GGA-PBEsol run on hcp Ag finished: cell parameter a = 2.869 Å, unit-cell edge length c = 4.685 Å, ρ = 10.73 g/cc, mean nearest-neighbor separation = 2.869 Å, shortest interatomic contact = 2.869 Å; vs measured: a = 2.93, c = 4.79 Å (diffraction); Ag (Fm-3m): density 10.5 g/cm³ (pure)